{"compound": "BaCo2Si", "space_group": "P63/mmc", "system": "biaxial ε∥ = -2.4%, (0001) plane", "method": "GGA-PBEsol", "unit-cell edge length a [Å]": 3.930, "crystal density [g/cm³]": 6.307, "average nearest-neighbor distance [Å]": 2.480, "min. Co–1NN distance [Å]": 2.285, "longest Co–X distance (X = first-shell neighbor) [Å]": 2.335}
{"compound": "CuBS2", "space_group": "P21", "system": "-0.75% uniaxial strain parallel to [001]", "method": "HSE", "unit-cell edge length a [Å]": 3.946, "unit cell dimension b [Å]": 4.794, "c [Å]": 6.838, "crystal density [g/cm³]": 3.563, "average nearest-neighbor distance [Å]": 1.921, "min. Cu–1NN distance [Å]": 2.289}
{"compound": "Sr2CoGe", "space_group": "R3m", "system": "-1% uniaxial strain parallel to [0001]", "method": "r²SCAN", "unit-cell edge length a [Å]": 4.152, "c [Å]": 24.57, "crystal density [g/cm³]": 4.166, "average nearest-neighbor distance [Å]": 2.787, "min. Sr–1NN distance [Å]": 3.176, "longest Sr–X distance (X = first-shell neighbor) [Å]": 3.178}
{"compound": "C28H30O2S2", "space_group": "P-1", "system": "external pressure of 1.5 GPa", "method": "r²SCAN+D3(BJ)", "unit-cell edge length a [Å]": 4.755, "unit cell dimension b [Å]": 7.591, "c [Å]": 14.69, "crystal density [g/cm³]": 1.472, "average nearest-neighbor distance [Å]": 1.165, "min. S–1NN distance [Å]": 1.695, "experimental value": "C28H30O2S2 (P-1): a = 5.118, b = 7.873, c = 15.815 Å (single crystal, 293 K, single-crystal X-ray diffraction, on the paper's own axes)"}
{"compound": "WSSe", "space_group": "Pm", "method": "r²SCAN+D3(BJ)", "unit-cell edge length a [Å]": 5.595, "unit cell dimension b [Å]": 3.232, "c [Å]": 12.79, "crystal density [g/cm³]": 8.469, "average nearest-neighbor distance [Å]": 2.446, "lattice angle β of the conventional cell [°]": 90.42}
{"compound": "HfZrTi2Te8", "space_group": "P2/m", "system": "-1.5% uniaxial strain parallel to [100]", "method": "r²SCAN+D3(BJ)", "unit-cell edge length a [Å]": 6.624, "unit cell dimension b [Å]": 3.897, "c [Å]": 26.48, "crystal density [g/cm³]": 6.735, "average nearest-neighbor distance [Å]": 2.797, "min. Zr–1NN distance [Å]": 2.856}
{"compound": "MgScTi4Co6", "space_group": "I4/mmm", "system": "external pressure of 10 GPa", "method": "GGA-PBEsol", "unit-cell edge length a [Å]": 4.086, "c [Å]": 17.80, "crystal density [g/cm³]": 6.865, "average nearest-neighbor distance [Å]": 2.468, "min. Co–1NN distance [Å]": 2.409, "longest Co–X distance (X = first-shell neighbor) [Å]": 2.889}
{"compound": "UPdGa", "space_group": "P-62m", "method": "GGA-PBEsol", "unit-cell edge length a [Å]": 6.763, "c [Å]": 4.193, "crystal density [g/cm³]": 12.42, "average nearest-neighbor distance [Å]": 2.727}
{"compound": "Ga2PSb", "space_group": "P3m1", "method": "r²SCAN", "unit-cell edge length a [Å]": 4.086, "c [Å]": 27.01, "crystal density [g/cm³]": 4.969, "average nearest-neighbor distance [Å]": 2.451}
{"compound": "high quartz (silica)", "system": "-1.2% uniaxial strain parallel to [0001]", "method": "HSE", "unit-cell edge length a [Å]": 5.088, "c [Å]": 5.476, "crystal density [g/cm³]": 2.438, "average nearest-neighbor distance [Å]": 1.607, "min. Si–1NN distance [Å]": 1.607, "longest Si–X distance (X = first-shell neighbor) [Å]": 1.607, "experimental value": "unstrained SiO2 (high-temperature quartz, P6222): density 2.52 g/cm³ (high-temperature form); unstrained SiO2 (β-quartz, P6422): a = 5, c = 5.46 Å"}
{"compound": "Ga6TeSe2S3", "space_group": "P3m1", "system": "+1.5% uniaxial strain parallel to [1-100]", "method": "HSE06+D3", "unit-cell edge length a [Å]": 3.766, "c [Å]": 24.23, "crystal density [g/cm³]": 4.506, "average nearest-neighbor distance [Å]": 2.420, "min. Te–1NN distance [Å]": 2.579, "longest Te–X distance (X = first-shell neighbor) [Å]": 2.583}
{"compound": "ZrSiTe (zirconium silicon telluride)", "system": "2D sheet", "method": "r²SCAN", "unit-cell edge length a [Å]": 3.671, "average nearest-neighbor distance [Å]": 2.788, "thickness between the outermost atoms [Å]": 7.078, "min. Si–1NN distance [Å]": 2.596, "longest Si–X distance (X = first-shell neighbor) [Å]": 2.816}
{"compound": "Ge2SeTe", "space_group": "Pmn21", "method": "r²SCAN+rVV10", "unit-cell edge length a [Å]": 3.976, "unit cell dimension b [Å]": 11.38, "c [Å]": 4.624, "crystal density [g/cm³]": 5.583, "average nearest-neighbor distance [Å]": 2.639, "min. Ge–1NN distance [Å]": 2.541}
{"compound": "ScTa6Nb2", "space_group": "P-3m1", "system": "-2% uniaxial strain along [11-20]", "method": "r²SCAN", "unit-cell edge length a [Å]": 4.718, "c [Å]": 8.772, "crystal density [g/cm³]": 13.13, "average nearest-neighbor distance [Å]": 2.811, "min. Nb–1NN distance [Å]": 2.767, "longest Nb–X distance (X = first-shell neighbor) [Å]": 2.944}
{"compound": "La2NSeF", "space_group": "C2/m", "method": "r²SCAN", "unit-cell edge length a [Å]": 13.54, "unit cell dimension b [Å]": 4.069, "c [Å]": 9.851, "crystal density [g/cm³]": 5.873, "average nearest-neighbor distance [Å]": 2.536, "lattice angle β of the conventional cell [°]": 125.7}
{"compound": "SO2 (sulfur dioxide)", "space_group": "Aea2", "method": "HSE06+D3", "unit-cell edge length a [Å]": 6.099, "unit cell dimension b [Å]": 5.955, "c [Å]": 6.274, "crystal density [g/cm³]": 1.867, "average nearest-neighbor distance [Å]": 1.423, "min. S–1NN distance [Å]": 1.423, "experimental value": "a = 6.07, b = 5.94, c = 6.14 Å (143 K, diffraction, on the paper's own axes); SO2 (phase not stated): density 1.928 g/cm³ (82 K)"}
{"compound": "CoIn2", "space_group": "Fddd", "system": "+1.5% uniaxial strain along [001]", "method": "r²SCAN", "unit-cell edge length a [Å]": 5.136, "unit cell dimension b [Å]": 9.468, "c [Å]": 17.95, "crystal density [g/cm³]": 8.782, "average nearest-neighbor distance [Å]": 2.659, "min. Co–1NN distance [Å]": 2.651, "experimental value": "CoIn2 (Fddd): a = 5.282, b = 9.402, c = 17.846 Å (diffraction, on the paper's own axes); unstrained CoIn2 (CuMg2 type, Fddd): density 8.68 g/cm³"}
{"compound": "PbSn2Te3", "space_group": "Immm", "method": "r²SCAN", "unit-cell edge length a [Å]": 4.542, "unit cell dimension b [Å]": 6.426, "c [Å]": 13.65, "crystal density [g/cm³]": 6.897, "average nearest-neighbor distance [Å]": 3.188}
{"compound": "C4H6", "space_group": "C2/m", "system": "biaxial ε∥ = -2.25%, (001) plane", "method": "r²SCAN+D3(BJ)", "remark": "doubtful", "unit-cell edge length a [Å]": 7.151, "unit cell dimension b [Å]": 6.055, "c [Å]": 4.024, "experimental value": "C4H6 (C2/m): a = 7.159, b = 6.455, c = 4.078 Å (5 K, high-resolution neutron powder diffraction, on the paper's own axes)"}
{"compound": "Cu2HgGeSeTe3", "space_group": "Cm", "system": "biaxial ε∥ = +2.4%, (001) plane", "method": "r²SCAN", "unit-cell edge length a [Å]": 8.816, "unit cell dimension b [Å]": 8.835, "c [Å]": 7.165, "crystal density [g/cm³]": 6.458, "average nearest-neighbor distance [Å]": 2.539, "min. Hg–1NN distance [Å]": 2.803}
{"compound": "Au7Ni2", "space_group": "P-31m", "system": "-1.5% uniaxial strain along [1-100]", "method": "r²SCAN", "unit-cell edge length a [Å]": 4.915, "c [Å]": 6.823, "crystal density [g/cm³]": 17.20, "average nearest-neighbor distance [Å]": 2.724, "min. Ni–1NN distance [Å]": 2.717, "longest Ni–X distance (X = first-shell neighbor) [Å]": 2.882}
{"compound": "BaYMn4P4", "space_group": "P4/mmm", "system": "external pressure of 6 GPa", "method": "GGA-PBEsol", "unit-cell edge length a [Å]": 3.737, "c [Å]": 10.85, "crystal density [g/cm³]": 6.247, "average nearest-neighbor distance [Å]": 2.385, "min. Ba–1NN distance [Å]": 3.201, "longest Ba–X distance (X = first-shell neighbor) [Å]": 3.737}
{"compound": "MgCd2Sn3O6", "space_group": "P4mm", "method": "r²SCAN+rVV10", "unit-cell edge length a [Å]": 3.969, "c [Å]": 12.65, "crystal density [g/cm³]": 5.843, "average nearest-neighbor distance [Å]": 2.168}
{"compound": "Cs4Ca4AsPSb2", "space_group": "Aem2", "method": "r²SCAN", "unit-cell edge length a [Å]": 10.61, "unit cell dimension b [Å]": 10.61, "c [Å]": 17.11, "crystal density [g/cm³]": 3.593, "average nearest-neighbor distance [Å]": 3.278, "min. Cs–1NN distance [Å]": 3.818}